Simulation summary

## TiHfCN in P3m1
PBE results
ΔE_f: -0.77 eV/atom

## CaCr2B2O7 in R-3c
r2SCAN results
magnetic moment: 0.00 μB per atom

## TiSi₃O₈ in P-4m2, +1% [001] uniaxial strain
r2SCAN results
strain energy E_s: 0.419 meV atom⁻¹
σ_uniaxial (tensile > 0): 0.730 GPa

## InGa₂P₃ in P3m1
PBE results
Θ_D (elastic): 367.7 K

## trimanganese silicide (Mn₃Si) in Pm-3m
PBEsol results
bulk modulus B: 235 GPa

## t-zirconium oxide, +3% biaxial strain parallel to (110)
PBE results
lowest Γ-point phonon frequency excluding acoustic modes (imaginary reported as negative): 23.83 cm-1
average high-frequency dielectric constant: 5.427
directionally averaged long-wavelength refractive index: 2.330
experiment: ZrO2 (tetragonal, P42/nmc): refractive index = 2.05 (film, visible region, approximate); unstrained ZrO2 (tetragonal, P42/nmc): electronic permittivity = 4.9 (orientation average)

## Mg₂In₂O₅ in P6₃/mmc
PBE results
mean atomic volume: 13.3 Å³/atom

## ordered Ru₂Ge₀.₅Si₀.₅ in P-6m2, at 4 GPa
PBEsol results
mean atomic volume: 13.2 Å³/atom

## AuIn₂ in Fm-3m
PET-OMat-S (machine-learned potential) results
ΔE_f: -0.26 eV/atom
experiment: formation enthalpy = -18 kcal/mol (298.15 K)

## TiSiC₂ in P3m1
PBEsol results
average high-frequency dielectric constant: 12.88
directionally averaged long-wavelength refractive index: 3.588

## MnFePd in Cm
PBE results
average Pd-site bond length (12 nearest neighbors): 2.688 Å

## ZrNiGe₂Si₂ in C2, at the lattice parameters of TiNiGe₂Si₂
PBEsol results
⟨d_NN⟩: 2.535 Å
average Zr-site bond length (14 nearest neighbors): 2.824 Å

## Ti₂CuAl in Pmmm, at the lattice parameters of Mn₂CuAl
PBEsol results
mean density of states in a window of roughly ±0.2 eV centred on E_F: 0.956 states/eV per atom
average band velocity magnitude at E_F: 2.922 10⁵ m/s

## InZnAs in F-43m
PBEsol results
remark: without LO-TO splitting
maximum zone-center phonon frequency (no LO-TO splitting): 135 cm-1

## MgCrO₂ in P4/mmm
MACE-MPA-0 (machine-learned potential) results
remark: not the ground state
second-order elastic constant C11: 354.6 GPa
second-order elastic constant C12: 175.8 GPa
second-order elastic constant C13: -35.93 GPa
second-order elastic constant C33: 211.9 GPa
second-order elastic constant C44: -20.66 GPa

## cubic titanium monocarbide
PBEsol results
mean atomic volume: 9.9 Å³/atom
experiment: volume = 10.13 Å³/atom (diffraction)

## BTiN2Cl in I-4m2
PBEsol results
direction-averaged hole mass m_h (harmonic mean): 0.778 m₀
arithmetic mean of the Voigt and Reuss shear moduli: 30.33 GPa
Young's modulus (Voigt–Reuss–Hill average): 85.21 GPa
second-order elastic constant C11: 177.4 GPa
second-order elastic constant C12: 151.8 GPa

## CuCo3 in P-6m2, +2.25% shear strain between [1-100] and [0001]
PBE results
⟨d_NN⟩: 2.457 Å
shortest bond length from Cu to its first coordination sphere: 2.499 Å
largest Cu–ligand distance in the first coordination shell: 2.610 Å

## SmMn₄Co₈ in I4/mmm
PBE results
unit cell dimension a: 8.386 Å
unit cell dimension c: 4.550 Å

## LaCoSb3 in C2/m
MACE-MPA-0 (machine-learned potential) results
remark: without LO-TO splitting
maximum zone-center phonon frequency (no LO-TO splitting): 224 cm-1

## Be₂Hf₂AlSb in P-6m2, -0.8% biaxial strain parallel to (0001)
PET-OMAD-S (machine-learned potential) results
mean atomic volume: 16.0 Å³/atom

## La₃InO in Pm-3m, at the lattice parameters of Pr₃InO
MACE-MPA-0 (machine-learned potential) results
bulk modulus B: 76 GPa

## MgZn3O4 in P3m1, -1% uniaxial strain along [0001]
PET-MAD-S 1.6 (machine-learned potential) results
mean atomic volume: 11.8 Å³/atom

## Pb₃Sn₂Se₂Te₃ in I4mm, +1.5% [110] uniaxial strain
PBE results
unit cell dimension a: 4.539 Å
unit cell dimension c: 32.08 Å
mass density: 7.034 g/cm³
⟨d_NN⟩: 3.037 Å
shortest bond length from Sn to its first coordination sphere: 3.042 Å
largest Sn–ligand distance in the first coordination shell: 3.356 Å

## LiAgF2 in R-3m, -3% uniaxial strain along [1-100], other dimensions held
PBE results
static dielectric constant: 8.6

## CaCl2-type calcium bromide, +1% [010] uniaxial strain
PBEsol results
mean atomic volume: 32.0 Å³/atom
experiment: unstrained CaBr2 (Pnnm): volume = 32.74 Å³/atom (diffraction)

## YAlBN₃ in P3m1
LDA results
calculated energy gap: 1.57 eV

## SnSi4CGe4 in R3m
PBEsol results
unit cell dimension a: 3.834 Å
unit cell dimension c: 47.78 Å
mass density: 4.371 g/cm³
⟨d_NN⟩: 2.319 Å

## rocksalt sodium fluoride
PET-MAD-S 1.6 (machine-learned potential) results
mean atomic volume: 12.1 Å³/atom
experiment: volume = 12.44 Å³/atom (303 K, diffraction)

## Zr3Si5C8 in P3m1, +1% uniaxial strain along [0001]
PBE results
average Poisson strain: -0.208 %

## Fe2Cu2InAl in P-6m2, at 10 GPa
WC results
electronic density of states at the Fermi level N(E_F): 0.971 states/eV per atom
spin polarization near E_F: -63.66 %
highest spin moment of any atom: 2.068 Bohr magnetons

## sulphur (S) in P3₂21, -1.5% [1-100] uniaxial strain
PBE+D3(BJ) results
mean atomic volume: 23.2 Å³/atom
experiment: unstrained S (Fddd): volume = 25.52 Å³/atom (diffraction)